Computed values

According to HSE06, HgPb2S2Cl2 (C2/m) has an atomic volume of 31.7 Å³ per atom.

According to PBEsol+SOC, PtFeCaSi2 (I-4m2) has an average DOS within approximately ±0.2 eV of the Fermi level of 0.436 states/eV per atom.

According to r2SCAN0, FeC4O4 (Ibam) (-2% uniaxial strain along [100]) has a computed minimum vertical band gap of 4.234 eV.

In experiments on unstrained FeAl (Pm-3m), the ordered moment is 0 μB (for Fe). According to PBEsol, FeAl (iron monoaluminide) (Pm-3m) (uniaxial strain ∥ [110]: -1%) has an average DOS within approximately ±0.2 eV of the Fermi level of 1.092 states/eV per atom, an avg. Fermi velocity vF of 3.178 10⁵ m/s, an electron spin polarization in an energy window around EF of -72.15 %, a largest local magnetic moment (spin contribution) of 0.712 Bohr magnetons, a strain energy of 1.018 meV atom⁻¹ and a uniaxial tensile stress (negative in compression) of -2.890 GPa.

According to PBEsol, PbSc3O (Pm-3m) has a K0 of 104 GPa.

According to MACE-MPA-0 (machine-learned potential), CuCoRhTa (F-43m) has a formation energy from the elements of -0.23 eV atom⁻¹.

According to r2SCAN, MoTiCN (R3m) (at the lattice parameters of ZrMoCN) has an average DOS within approximately ±0.2 eV of the Fermi level of 0.442 states/eV per atom and an avg. Fermi velocity vF of 4.478 10⁵ m/s.

At the WC level, Na2InGaS4 (Amm2) (remark: doubtful: it includes the strain energy of another functional's geometry) shows a formation energy from the elements of -0.87 eV atom⁻¹.